With DFT-r2SCAN, we obtain for Zn substituting for As ($\mathrm{Zn_{As}}$) in AsPRu$_{4}$ (#99) (substituted fraction x = 1/4) a substitution energy of 1.20 eV.

With DFT-r2SCAN, we obtain for a (11$\bar{2}$0) slab of AlAs$_{2}$In (#156) (film thickness 4.1 Å) an ionization potential of 5.75 eV.

Experiment gives HfC (Fm-3m) a work function of 3.47 eV (298 K). With DFT-PBEsol, we obtain for the (001) surface of rock-salt HfC (Fm-3m) (16.3 Å film) a work function of 4.22 eV.

Calculations on a neutral single vacancy ($\mathrm{V_{Cu}}$) in Cu (supercell of 27 atoms) with DFT-PBE yield a mean outward shift of the defect site's first shell of neighbours of -0.026 Å and a largest shift of a host atom of 0.026 Å.

With DFT-r2SCAN, we obtain for the (11-20) surface of ZrTi3N4 (R-3m) (4.6 Å film) (remark: doubtful: it includes the strain energy of another functional's geometry) a surface energy of 2.96 J/m².

With DFT (LDA), we obtain for InO$_{8}$ScTa$_{2}$ (#8) (remark: doubtful: it includes the strain energy of another functional's geometry) an energy of mixing from ScTaO4 and InTaO4 in the Cmc21 structure of 13.37 meV/atom.

Calculations on a sheet of PtSe$_{4}$Sn (#12) (2-layer slab) with vdW-DF yield an ionization potential of 5.78 eV.

With DFT-PBEsol, we obtain for Cd$_{4}$OS$_{3}$ (#215) a volume of 22.2 Å³ per atom.

With rev-vdW-DF2, we obtain for Mo2SeTe3 (P-3m1) a lattice constant a of 3.476 Å and a lattice constant c of 27.63 Å.

Calculations on a (100) slab of HInO$_{2}$ (#31) (film thickness 8.1 Å) with DFT (LDA) yield an electron affinity of 4.85 eV.

With DFT (LDA), we obtain for O substituting for F ($\mathrm{O_{F}}$) in ClFPb (#194) (O doping level: 25%) (remark: doubtful) a net spin moment of the cell of 0.031 μB and a largest spin moment on one atom of 0.018 μB.

Calculations on a (110) slab of Co$_{4}$Fe (#139) (film thickness 5.2 Å) with DFT-PBEsol yield a net magnetic moment of 1.93 μB per atom.

With DFT-PBE, we obtain for the (11-20) surface of LiNbO3-type ZnTiO3 (R3c) (5.1 Å film) an ionization potential of 6.60 eV.

With DFT-PBEsol, we obtain for BaO$_{6}$SrWZn (#216) a density of 7.352 g/cm³, a mean distance to the nearest neighbour of 2.122 Å, a lattice constant a of 8.016 Å, a mean distance from Ba to its 12 nearest neighbours of 2.835 Å and a mean distance from Sr to its 12 nearest neighbours of 2.835 Å.

Calculations on a neutral Cl-on-Mo antisite (site 2 of 6) in Li2Mo6P3Cl3 (Pm) (28-atom cell) with DFT-PBEsol (remark: doubtful) yield a net spin moment of the cell of 0.003 μB and a largest spin moment on one atom of 0.000 μB.

With SevenNet-l3i5 (machine-learned potential), we obtain for Al$_{2}$AsP (#156) a formation energy of -0.57 eV per atom.

With DFT (LDA), we obtain for a (001) slab of tetragonal MoO$_{4}$Sr (film thickness 12.2 Å) (remark: doubtful: it includes the strain energy of another functional's geometry) a surface energy of 0.69 J/m².

Calculations on a (11$\bar{2}$0) slab of CdSSeZn (#156) (film thickness 6.2 Å) with PBEsol+D3(BJ) (remark: doubtful: it includes the strain energy of another functional's geometry) yield a surface energy of 0.60 J/m².

With DFT-PBEsol, we obtain for the (010) surface of BeZnSTe (Cm) (7.7 Å film) a mean distance to the nearest neighbour of 2.214 Å, a distance between the film's outermost nuclei of 6.628 Å and a shortest distance between two atoms of 2.032 Å.

With DFT (LDA), we obtain for GaInO$_{6}$Y$_{2}$ (#146) a calculated band gap of 2.98 eV.

With DFT-PBE, we obtain for Sb substituting for Te ($\mathrm{Sb_{Te}}$) in a sheet of GaTe (substituted fraction x = 1/18) a substitution energy of 1.34 eV.

With DFT-PBEsol, we obtain for InN$_{2}$Nb (#123) a volume of 11.7 Å³ per atom.

Calculations on Hg$_{4}$SeTe$_{3}$ (#8) with Stillinger-Weber (force field) yield an elastic Debye temperature of 143.8 K.

With DFT-PBEsol, we obtain for a (100) slab of MgS$_{4}$Zn$_{3}$ (#31) (film thickness 5.7 Å) a surface energy of 0.53 J/m².

With DFT-PBEsol, we obtain for Ag$_{3}$Au$_{2}$CuIn$_{2}$ (#25) a density of 11.95 g/cm³, a mean distance to the nearest neighbour of 2.784 Å, a lattice constant a of 2.991 Å and a mean distance from Au to its 10 nearest neighbours of 2.901 Å.

Experimentally, Ni (Fm-3m) has a mean surface energy of 2.28 J/m² (solid-vapor surface). With EAM (force field), we obtain for a (111) slab of Ni (film thickness 4.0 Å) a surface energy of 1.44 J/m².

Calculations on a neutral C-on-N antisite defect ($\mathrm{C_{N}}$) (site 2 of 5) in CHf$_{2}$N$_{5}$Zr$_{4}$ (#156) (36-atom supercell, elemental reference states) with DFT-PBE (remark: doubtful: it includes the strain energy of another functional's geometry) yield a formation energy of 1.94 eV.

Calculations on BaSr3BiSb (Imm2) with DFT-PBEsol yield an energy of mixing from Ba4BiSb and Sr4BiSb in the I4mm structure of 29.63 meV/atom.

Calculations on the (11-20) surface of InGaAlP3 (P3m1) (7.9 Å film) with HSE03 yield a calculated band gap of 1.82 eV.

Measurements on BaSi2 (Pnma) find a formation enthalpy of -0.484 eV/atom (powder, Knudsen effusion vapour pressures). With DFT-PBE, we obtain for BaSi$_{2}$ (#191) (remark: doubtful: it includes the strain energy of another functional's geometry) a formation energy of -0.30 eV per atom.

Calculations on Co substituting for Si ($\mathrm{Co_{Si}}$) (next to 1 C) in CGe$_{3}$Si$_{4}$ (#160) (substituted fraction x = 1/16) with DFT (LDA) yield a density of states within about 0.4 eV of the Fermi level of 0.171 states/eV per atom.

Calculations on a (100) film of MgO$_{3}$Si (slab thickness of about 10 Å, indexed in the ordered cell, Si atoms nearest the surface replaced with Ge) with DFT-PBEsol yield an ionization potential of 6.68 eV.